Simulation summary

Au₅Sn (space group R32), substitutional aluminum impurity at the tin site (Al_Sn), 1 in 4
functional: PBE
density of states within about 0.4 eV of the Fermi level: 0.304 states/eV per atom

RuCoSi₂ (space group P2₁), (100) face, 4.6 Å film
functional: optB88-vdW
remark: doubtful: it includes the strain energy of another functional's geometry
surface energy: 2.53 J/m2

NbW₂MoS₈ (space group P6̄m2)
functional: r2SCAN+rVV10
lattice constant a: 3.212 Å
lattice constant c: 24.76 Å

Cd2Hg2S3Se (space group P3m1), (11-20) surface, 6.4 Å film
functional: PBEsol
ionization potential: 5.95 eV

MoSeTe (space group P63mc), sheet, 1 layer
functional: HSE06@PBE
computed band gap: 1.84 eV

CdNiCl₄ (space group C2/m), 2D form, 2 layers
functional: rVV10
cleavage energy: 0.29 J/m2

Y₃Al₂InN₆ (space group P31m), neutral nitrogen vacancy (V_N) (next to 1 In and 3 Y), 36-atom cell, from the pure elements
functional: PBEsol
formation energy: 2.00 eV

α-NaVO3 (space group C2/c)
functional: PBEsol
volume: 14.0 Å³/atom
experimental value: NaVO3 (Cc): volume = 13.74 Å³/atom (diffraction)

CuO (space group P42/mmc), (101) surface, 5.0 Å film
functional: PBEsol
density of states within about 0.2 eV of the Fermi level: 0.666 states/eV per atom

Zn₃Si₂GeN₆ (space group P31m)
functional: PET-MAD-S 1.6+D3(BJ) (machine-learned potential)
shear modulus (Hill average): 100.6 GPa
Young's modulus (Hill average): 254.6 GPa
elastic constant C11: 326.3 GPa
elastic constant C12: 122.5 GPa
elastic constant C13: 85.29 GPa
elastic constant C33: 395.4 GPa

rucklidgeite (PbBi₂Te₄), 2D form, 1 layer
functional: HSEsol
computed smallest direct gap: 1.632 eV

Pb₂CGe (space group R3m), (112̄0) face, 4.1 Å film
functional: PBE
ionization potential: 4.40 eV